GGA-PBEsol gives orthorhombic FePI in Pmn2_1 (-2% uniaxial strain along [010]) a volume of 17 Å³ per atom. In experiments on unstrained Se (P3221), the volume is 27.10 Å³/atom (diffraction). PBE+D3(BJ) gives trigonal Se in P3_121 (+3% biaxial strain in the (0001) plane) a volume of 26 Å³ per atom. GGA-PBEsol gives monoclinic Sn3Mg2O8 in C2/m a volume of 13 Å³ per atom. GGA-PBEsol predicts that TaNbCo6 in P4/mmm (-0.8% biaxial strain in the (001) plane) has a volume of 12 Å³ per atom. PET-OMat-S (machine-learned potential) gives InGaAl2Sb4 in Cm a volume of 32 Å³ per atom. Measurements on PbCsBr3 (Pm-3m) find a volume of 40.45 Å³/atom (diffraction). GGA-PBEsol gives cubic PbCsBr3 a volume of 41 Å³ per atom. LDA+U gives trigonal GaCu2ScO4 in P-3m1 a volume of 11 Å³ per atom. Measurements on MgTi2O5 (Cmcm) find a volume of 11.37 Å³/atom (diffraction). CHGNet 0.3.0 (machine-learned potential) predicts that karrooite (MgTi2O5) in Cmcm has a volume of 12 Å³ per atom. When TiO (Fm-3m) is measured, the volume is 9.11 Å³/atom (diffraction). GFN1-xTB (tight binding) predicts that TiO in P63/mmc has a volume of 10 Å³ per atom. GGA-PBEsol predicts that orthorhombic Ti2BiKO6 in Pmm2 has a volume of 13 Å³ per atom. r2SCAN meta-GGA gives SiGeAs2O in P21 a volume of 21 Å³ per atom. r2SCAN meta-GGA predicts that trigonal Nb5Ta3N8 in P3m1 (-0.8% biaxial strain in the (0001) plane) has a volume of 11 Å³ per atom.